Calculated properties

| Compound | Symmetry | Case | Method | Remark | Cell volume per atom [Å³ per atom] | expt. |
|---|---|---|---|---|---|---|
| monoclinic ordered Nb0.4Ta0.6 | C2/m | - | OFR2 | - | 17.8 | - |
| cubic MgPt2In | Fm-3m | - | SevenNet-0 (machine-learned potential) | - | 17.2 | - |
| AuPAs | P3m1 | - | LDA | - | 17.2 | - |
| rhombohedral LaNiCu2 | R3m | - | GGA-PBEsol | - | 17.4 | - |
| NaLiSe2 | P-6m2 | - | r²SCAN | - | 23.2 | - |
| tetragonal LiTaN2 | I-42d | - | GGA-PBEsol | - | 13.0 | - |
| 2H delafossite copper aluminum oxide | - | under biaxial strain of -2.4% in the (11-20) plane | WC | - | 9.7 | unstrained CuAlO2 (P63/mmc): volume = 9.99 Å³/atom (diffraction) |
| tetragonal W2RuNi | P4/mmm | - | GGA-PBEsol | - | 13.7 | - |
| monoclinic Ba2Sc2O5 | C2/m | - | GGA-PBEsol | - | 16.1 | - |
| FeSi-type PtAl | - | ε_[111] = +1.2%, uniaxial | r²SCAN | - | 14.6 | - |
| triclinic Ti3Se3S2Te | P1 | - | rVV10 | - | 22.7 | - |
| tetragonal cadmium gallium selenide (CdGa2Se4) | P-42m | - | TM | - | 25.4 | CdGa2Se4 (I-4): volume = 25.28 Å³/atom (diffraction) |
| 4H hexagonal silver | - | ε_[11-20] = -1.2%, uniaxial | TM | - | 16.7 | unstrained Ag (P63/mmc): volume = 18.04 Å³/atom (diffraction) |
| spinel MgAl2Se4 | - | - | GGA-PBEsol | - | 22.1 | - |
| orthorhombic TaMo3 | Immm | - | HSE12s | - | 15.9 | - |
| cubic calcium hexafluorotitanate (CaTiF6) | Fm-3m | - | LDA | doubtful: the cell's symmetry or starting geometry may have kept it from a lower structure | 16.7 | CaTiF6 (R-3m): volume = 16.99 Å³/atom (diffraction) |